PBE predicts that SnZnO2 (space group R-3m) has a V/N of 13.3 A^3/atom.
PET-MAD-S 1.6 (machine-learned potential) gives the gallium indium aluminum nitride GaInAl2N4 (space group No. 123) (under an applied pressure of 2 GPa) a V/N of 9.7 A^3/atom.
PET-OMat-S (machine-learned potential) predicts that HfZr2TiO8 (space group C222) (-0.8% uniaxial strain along [001]) has a V/N of 13.7 A^3/atom.
PET-MAD-S 1.6 (machine-learned potential) gives BAl2N3 (space group I-4m2) a V/N of 8.8 A^3/atom.
r2SCAN predicts that Sn2Si3Ge5 (space group Imm2) (-1.5% uniaxial strain along [010]) has a V/N of 23.7 A^3/atom.
Measurements on KBiO2 (C2/c) find a volume of 18.92 Å³/atom (diffraction). PET-OMat-S (machine-learned potential) gives KBiO2 (space group R-3m) a V/N of 18.0 A^3/atom.
PBE gives the scandium aluminum nitride ScAl2N3 (space group No. 8) a V/N of 11.9 A^3/atom.
In the lab, MoGe2 (Pnma) shows a volume of 15.65 Å³/atom (diffraction). PET-OMAD-S (machine-learned potential) gives beta-MoGe2 (space group I4/mmm) a V/N of 14.8 A^3/atom.
In experiments on AlN (P63mc), the volume is 10.43 Å³/atom (diffraction). PBEsol predicts that wurtzite AlN (space group P63mc) has a V/N of 10.5 A^3/atom.
PBEsol gives In2AsP (space group No. 115) a V/N of 26.7 A^3/atom.
EAM (force field) predicts that Fe5Pt3Ni2 (space group P4/mmm) has a V/N of 12.1 A^3/atom.
vdW-DF-cx gives the tin niobium molybdenum selenide SnNbMoSe6 (space group No. 156) (under an applied pressure of 8 GPa) a V/N of 20.1 A^3/atom.
PET-OMAD-S (machine-learned potential) gives Nb3AsP2 (space group No. 5) (+1.6% (001) biaxial strain) a V/N of 16.5 A^3/atom.
When TaO2 (I41/a) is measured, the volume is 11.31 Å³/atom (diffraction). PBE gives rutile-type TaO2 a V/N of 12.0 A^3/atom.
PBEsol gives TaCoCu (space group Cmcm) a V/N of 12.7 A^3/atom.
PBEsol predicts that ZrTi3O8 (space group Cmmm) has a V/N of 10.9 A^3/atom.